Simulation summary

Calculations on ZnSiO3 (R-3c) with HSE06 yield a heat of formation of -2.14 eV atom⁻¹. In the lab, ZnSiO3 (phase not stated) shows a formation enthalpy of -1260 kJ/mol, or -2.612 eV/atom (298 K).
With phonons alone in r2SCAN, at 300 K, we obtain for intermetallic WAl5 (R-3c) a mean free path of conduction electrons at 300 K with the r2SCAN meta-GGA of 12.4 nm.
Calculations on Sr2HfSnO6 (P21/c) with r²SCAN yield a crystallographic density Dx of 7.01 g/cm³, an energy relative to competing phases of 7 meV atom⁻¹ and an atomisation energy per atom of 6.10 eV atom⁻¹.
Calculations on Cs2PtO (cesium platinum oxide) (P4/mmm) with PET-MAD, harmonic (on a structure that the potential relaxed and DFT didn't) yield a lowest Γ-point optical phonon frequency from a machine-learned potential (negative if imaginary) of 25 1/cm, a ML-potential frequency of the top Gamma-point phonon excluding the LO shift of 707 1/cm, a minimum phonon frequency over cell-doubling q-points with a machine-learned interatomic potential (negative values denote imaginary frequencies) of 13 1/cm, a MLIP minimum phonon frequency ω_min (negative if imaginary, otherwise 0) of 0 1/cm, a maximum phonon frequency (machine-learning potential) of 733 1/cm and an average vibrational frequency calculated with a machine-learned force field of 130 1/cm.
With HSE06, we obtain for Cs4ZrTe3Se (R3c) a calculated Eg^dir of 3.20 eV.
Calculations on Ti3CN2 (P63/mmc) with r²SCAN yield a heat of formation of -1.53 eV atom⁻¹.
Calculations on Hg3Te2I2 (C2) with r²SCAN yield an ion-clamped dielectric constant (r²SCAN) of 7.32.
Calculations on Li2Th(CN2)3 (R32) with PBEsol yield an average volume per atom of 12.7 Å^3/atom.
Calculations on K2SrNb2O7 (potassium strontium niobium oxide) (I4/mmm) with a calculation of effective masses (r2SCAN on HSE06's structure, without spin-orbit coupling) (remark: or more) yield a heaviest principal electron mass of 50 m_e and a largest principal effective mass of holes of 50 m_e.
Calculations on CsAuS (cesium gold sulfide) (Cmcm) (carriers: holes) with PBEsol, with HSE06's band energies yield a mobility of holes along the most favourable axis, computed using full matrix elements of 12 cm²/Vs, a product of the hole mobility and the 3/2 power of the relative DOS effective mass of 12 cm²/Vs, a τm (holes) of 5 fs, a thermopower magnitude at a hole density of 10¹⁸ cm⁻³ from the same model of 530 μV/K, an acoustic-phonon share of the inverse hole mobility 1/μh (nearest 5%) of 0.0 % and a density of states effective mass m*d of holes from HSE06 bands of 1.32 m_e.
Calculations on NaMgH3 (sodium magnesium hydride) (R-3c) with r²SCAN yield a calculated Eg^dir of 4.41 eV.
With r²SCAN, we obtain for NaLiV2O6 (R3) a crystallographic density Dx of 3.71 g/cm³, an energy relative to competing phases of 70 meV atom⁻¹ and an atomisation energy per atom of 5.36 eV atom⁻¹.
Calculations on NdAgPo2 (P212121) with r²SCAN yield an average volume per atom of 33.8 Å^3/atom.
With r2SCAN+rVV10, we obtain for K2TeO3 (P63) an average volume per atom of 19.4 Å^3/atom. In experiments on K2TeO3 (P-3), the volume is 20.11 Å³/atom (diffraction).
With r2SCAN, quasi-harmonic to first order, we obtain for wurtzite MgS (P63mc) a r2SCAN-calculated average linear thermal expansivity at T = 300 K of 5.3 ×10⁻⁶ K⁻¹, an average linear thermal expansion coefficient from 300 to 1000 K calculated with r2SCAN of 6.4 ×10⁻⁶ K⁻¹, a r2SCAN-calculated mean Grüneisen constant at 300 K of 0.59, a constant-volume thermal pressure coefficient at 300 K from the r2SCAN functional of 0.93 MPa/K, a r2SCAN a-axis CTE at 300 K of 6.3 ×10⁻⁶ K⁻¹ and an αb (300 K, r2SCAN) of 6.3 ×10⁻⁶ K⁻¹. When MgS (cubic, Fm-3m) is measured, the linear thermal expansion coefficient is 14.6 10⁻⁶/K.
With DD-r2SCANH, we obtain for KHCl2 (R-3m) an offset of the lowest direct gap above the band gap computed with DD-r²SCANH of 0.00 eV.
With r²SCAN, we obtain for spinel Li2MoO4 a clamped-ion dielectric permittivity ε(∞) of 3.30, a lowest zone-center optical phonon frequency of 128 1/cm and a highest Γ-point phonon frequency including LO–TO splitting of 923 1/cm.
Calculations on Li2C6I (R3m) with r2SCANh yield an average volume per atom of 12.8 Å^3/atom.
With isotropic Eliashberg theory in PBEsol, we obtain for intermetallic RhPb (P63/mmc) an isotropic Eliashberg Tc of 0.0 K.
Calculations on MgSn(BO3)2 (R-3) with r²SCAN yield a pressure coefficient dν/dP of the highest optical mode at Γ of 4.75 cm⁻¹ per GPa, a mode Grüneisen parameter of the highest-frequency zone-center phonon of 0.56, a pressure coefficient of the highest-frequency Raman-active mode of 4.75 cm⁻¹ per GPa, a lowest Grüneisen coefficient of Brillouin-zone-centre vibrations with frequencies exceeding 50 cm⁻¹ of -0.08, a bulk modulus under hydrostatic pressure of 148 GPa and a frequency of the highest optical mode at q = 0 neglecting LO–TO splitting of 1247 1/cm.
Calculations on CaGaSnH (calcium gallium tin hydride) (P3m1) with r2SCAN+rVV10, averaged at 300 K yield a direction-averaged hole mass of 0.16 m_e.
With r²SCAN, we obtain for TiSb2O5 (Pbcn) a heat of formation of -2.03 eV atom⁻¹.
Calculations on CdAtIO6 (P212121) with r2SCAN+D4 yield an average volume per atom of 15.3 Å^3/atom.
Calculations on intermetallic LiMg4In (Amm2) with PBEsol yield a lowest principal resistivity ρ_min at 300 K (phonon scattering only) of 6.59 uOhm cm, a resistivity anisotropy ρ_max/ρ_min of 1.43, a Ziman resistivity ρe-ph at T = 77 K of 1.23 uOhm cm, a temperature coefficient of the phonon-limited resistivity at 300 K of 0.36 % per K, a Drude relaxation time at 300 K of 14.8 fs and a plasma frequency (PBEsol) of 6.57 eV.